compound; symmetry; case; method; remark; result; lab value
tetragonal scandium indium nitride (Sc2InN3); I4/mmm; (110) facet, 9.2 Å thick layer; PBE; -; "mean nearest-neighbour (NN) spacing 2.215 angstrom; film thickness (nucleus to nucleus) 6.989 angstrom; smallest interatomic separation 2.165 angstrom"; -
orthorhombic indium gallium nitride (InGa2N3); Cmc2_1; -; r²SCAN+D3(BJ); -; "average high-frequency dielectric constant 6.080; polarization-averaged long-wavelength refractive index 2.466"; InGa2N3 (alloy, P63mc): electronic permittivity 5.48 (film, NIR-UV spectroscopic ellipsometry)
monoclinic AlAs2Ga3P2; Pm; -; r2SCAN; doubtful: it includes the strain energy of another functional's geometry; enthalpy of formation -0.52 eV per atom; -
wurtzite SZn; P6_3mc; neutral Zn vacancy, 36-atom supercell at -1% (0001) epitaxial strain; revPBE+D3(BJ); doubtful; "total magnetization of the cell 0.486 μB; largest on-site spin moment 0.062 μB"; -
monoclinic magnesium cadmium zinc sulfide (Mg2CdZnS4); Pm; P-for-S substitution (next to 3 Mg and 1 Zn), 1 out of 16; PBE0; doubtful; "calculated maximum gap around the Fermi energy 1.776 eV; total magnetization of the cell 1 μB"; -
HfTiS6; -; sheet; r2SCAN; doubtful; ionization potential (IP) 5.76 eV; -
monoclinic HfPtS2Se2; Pm; nanosheet, 1L; r2SCAN; -; calculated lowest direct bandgap 1.152 eV; -
trigonal S2Se2SnW; P3m1; -; PBE+D3(BJ); -; N(E) within ~0.4 eV of EF 0.238 states/eV per atom; -